First-principles data

Q: What does r²SCAN give for B2 PtAl (space group Pm-3m)?
A: The V/N is 14.4 Å3/atom.

Q: What does HSE give for In2Al2N3As (space group Pm) (-3% biaxial strain in the (001) plane)?
A: The density of states N(E) averaged over approximately EF ± 0.2 eV is 0.081 states/eV per atom, the strain energy per atom is 19.27 meV per atom and the mean in-plane stress (negative in compression) is -7.098 GPa.

Task: estimate the GGA-PBEsol result for FeCN2 (space group R-3m).
Answer: E_f 0.16 eV atom⁻¹

Q: What does PET-OMat-S (machine-learned potential) give for Ga4Cu2Fe (space group I4/mmm) (remark: without LO-TO splitting)?
A: The maximum zone-center phonon frequency (no LO-TO splitting) is 274 cm-1.

Q: What does r²SCAN+rVV10 give for Zn2Ni3W (space group P4/mmm)?
A: The V/N is 11.9 Å3/atom.

Task: estimate the r²SCAN result for TiRhPt (space group P63/mmc).
Answer: density of states N(E) averaged over approximately EF ± 0.2 eV 0.681 states/eV per atom, ħω_p (directional average) 3.580 eV, basal-plane Drude plasma energy ħω_p 3.137 eV, Drude ħω_p (c-axis component) 4.332 eV, directionally averaged resistivity–mean free path product 14.04 10⁻¹⁶ Ω m² and bulk resistivity × MFP, basal plane 20.47 10⁻¹⁶ Ω m²

Task: estimate the MN15-L result for ilmenite-type ZnGeO3 (space group R-3) (biaxial ε∥ = +2.4%, (0001) plane).
Answer: calculated band gap Eg 2.97 eV

Q: What does r²SCAN+rVV10 give for ordered Al2Hf0.5Zr0.5N2 (space group P2/m)?
A: The E_f is -1.19 eV atom⁻¹.

Task: estimate the SOGGA11 result for Y2ScPt6Pd3 (space group C2/m) (+0.75% biaxial strain in the (010) plane).
Answer: density of states N(E) averaged over approximately EF ± 0.4 eV 0.703 states/eV per atom, strain energy per atom 1.474 meV per atom and mean in-plane stress (negative in compression) 2.086 GPa

Q: What does PBE0 give for AlAgSe2 (space group P3m1) (uniaxial strain ∥ [1-100]: -1.5%)?
A: The minimum optical phonon frequency ω_min at the Γ point (imaginary modes negative) is 36.92 cm-1.

Q: What does r²SCAN give for K2RbCsOI2 (space group I4mm)?
A: The E_f is -1.60 eV atom⁻¹.

Task: estimate the PET-MAD-S 1.6 (machine-learned potential) result for ordered Ga0.75Al0.25As0.25Sb0.25P0.5 (space group Pmm2).
Answer: V/N 22.9 Å3/atom

Q: What does LDA give for KAgF6 (space group R-3m) (at 1.5 GPa) (remark: without LO-TO splitting)?
A: The maximum zone-center phonon frequency (no LO-TO splitting) is 646 cm-1.

Q: What does r²SCAN give for ordered Cd0.75Hg0.25SbAs (space group R3m) (biaxial ε∥ = +1.5%, (0001) plane)?
A: The perpendicular strain ε⊥ along the (0001) normal is -0.919 %.

Task: estimate the GGA-PBEsol result for AlRu3NbTi (space group Amm2).
Answer: minimum optical phonon frequency ω_min at the Γ point (imaginary modes negative) 133.1 cm-1

Task: estimate the GGA-PBEsol result for AlMn2Fe2 (space group R-3m).
Answer: bulk elastic modulus 218 GPa

Task: estimate the r²SCAN result for Al2B2P3Sb (space group R3m).
Answer: minimum optical phonon frequency ω_min at the Γ point (imaginary modes negative) 82.22 cm-1

Task: estimate the Stillinger-Weber (force field) result for ordered Cd0.4Zn0.6S0.6Se0.4 (space group Imm2).
Answer: G_VRH 32.62 GPa, VRH-averaged elastic modulus E 84.53 GPa, Poisson's ratio (Voigt–Reuss–Hill average) 0.296, longitudinal wave velocity of the polycrystalline aggregate 4.793 km s⁻¹, S-wave velocity of the polycrystalline material 2.581 km s⁻¹ and θD from elastic constants 302.1 K

Task: estimate the TM result for cubic FeLaO3 (space group Pm-3m).
Answer: magnetic moment 0.54 Bohr magnetons per atom
In the lab, FeLaO3 (orthorhombic perovskite, Pnma) shows a saturation moment per atom of 0.0088 μB (single crystal, in a saturating field, weak ferromagnetic moment of canted antiferromagnet, bulk).

Q: What does r²SCAN+SOC give for La3In2 (space group Immm) (-3.6% biaxial strain in the (010) plane)?
A: The V/N is 30.7 Å3/atom.

Q: What does HSE give for AuGeAs2 (space group C2/m)?
A: The E_f is 0.07 eV atom⁻¹.

Q: What does GGA-PBEsol give for CdHg2Zn3Se6 (space group P3m1)?
A: The V/N is 25.4 Å3/atom.

Q: What does HISS+SOC give for 2H-WSe2?
A: The calculated band gap Eg is 1.46 eV.
In experiments on it, the band gap is 1.2 eV (2H).

Q: What does PET-OMat-S (machine-learned potential) give for Sr3Ca3Pt3Ag2Au (space group C2) (+2.4% biaxial strain in the (100) plane, other dimensions held)?
A: The minimum optical phonon frequency ω_min at the Γ point (imaginary modes negative) is 44.10 cm-1.

Task: estimate the r²SCAN result for InPtRh2 (space group I4/mmm).
Answer: phonon-limited basal-plane resistivity at 300 K 55.33 micro-ohm cm, ρph(300 K) along c 66.91 micro-ohm cm, electron-phonon coupling parameter 0.885 and electron mean free path (EMFP) at 300 K 2.412 nm

Q: What does GGA-PBEsol give for Al4NP3 (space group Amm2) (at 12 GPa)?
A: The V/N is 15.8 Å3/atom.

Task: estimate the GGA-PBEsol result for polar orthorhombic ZrO2 (biaxial ε∥ = -1%, (010) plane).
Answer: static εr 25.2
In the lab, unstrained ZrO2 (phase not stated) shows a static permittivity of 25 (approximate value).

Task: estimate the PET-OMat-S (machine-learned potential) result for Lu3GaAlN5 (space group I4mm).
Answer: minimum optical phonon frequency ω_min at the Γ point (imaginary modes negative) -233.1 cm-1

Q: What does HSE12s give for Heusler InCu2Y (space group Fm-3m)?
A: The density of states N(E) averaged over approximately EF ± 0.2 eV is 0.275 states/eV per atom and the average vF is 8.017 10⁵ m/s.

Task: estimate the HSE result for ordered Hg0.375Zn0.625S0.625Se0.375 (space group P3m1).
Answer: conduction-band effective mass 0.12 mₑ

Task: estimate the GGA-PBEsol result for VP2 (space group C2/m) (uniaxial strain ∥ [001]: -0.8%) (remark: without LO-TO splitting).
Answer: maximum zone-center phonon frequency (no LO-TO splitting) 466 cm-1

Q: What does r²SCAN+rVV10 give for TlF (space group P4/nmm)?
A: The V/N is 20.3 Å3/atom.
Experiment gives it a volume of 21.91 Å³/atom (diffraction).